| Crystal | Symmetry | System | Method | Remark | Maximum zone-center phonon frequency (no LO-TO splitting) [cm-1] | experimental value |
|---|---|---|---|---|---|---|
| SnSi3 | Cm | on the lattice of GeSi3 | r2SCAN meta-GGA | without LO-TO splitting | 568 | - |
| CoIr2Si6 | P-3m1 | - | GGA-PBEsol | without LO-TO splitting | 365 | - |
| BeHgZnS3 | Imm2 | +1.5% biaxial strain in the (100) plane | r2SCAN meta-GGA | without LO-TO splitting | 533 | - |
| Ga5NAs4 | I-4m2 | - | GGA-PBEsol | without LO-TO splitting | 413 | - |
| CrMoPt8 | P4/m | - | PET-OMat-S (machine-learned potential) | without LO-TO splitting | 197 | - |
| CsNO2 | C2 | - | GGA-PBEsol | without LO-TO splitting | 1324 | - |
| Y2RuAgC | P4/mmm | - | HISS | without LO-TO splitting | 711 | - |
| SrHfCoAs2 | I-4m2 | - | r2SCAN meta-GGA | without LO-TO splitting | 234 | - |
| Rb3TlCl4 | I4/mmm | +1.5% biaxial strain in the (100) plane | GGA-PBEsol | without LO-TO splitting | 133 | - |
| CuSnS3 | R-3 | - | HSE06+D3(BJ) | without LO-TO splitting | 358 | - |
| AlSe | Pnnm | - | GGA-PBEsol | without LO-TO splitting | 431 | - |
| Cd2STe | Pmn21 | at 1.5 GPa | r2SCAN meta-GGA | without LO-TO splitting | 278 | - |
| Al4As3Bi | Amm2 | - | GGA-PBEsol | without LO-TO splitting | 361 | - |
| BaCaBeSb2 | Cmc2_1 | +1.6% biaxial strain in the (100) plane, other dimensions held | r2SCAN meta-GGA | without LO-TO splitting | 345 | - |
| gamma-CuBr | F-43m | at 0.5 GPa | GGA-PBEsol | without LO-TO splitting | 149 | CuBr (F-43m) at ambient pressure: highest zone-centre phonon 138 cm⁻¹ (single crystal, 80 K, Raman) |
| TaCo2 | Cmmm | - | GGA-PBEsol | without LO-TO splitting | 285 | - |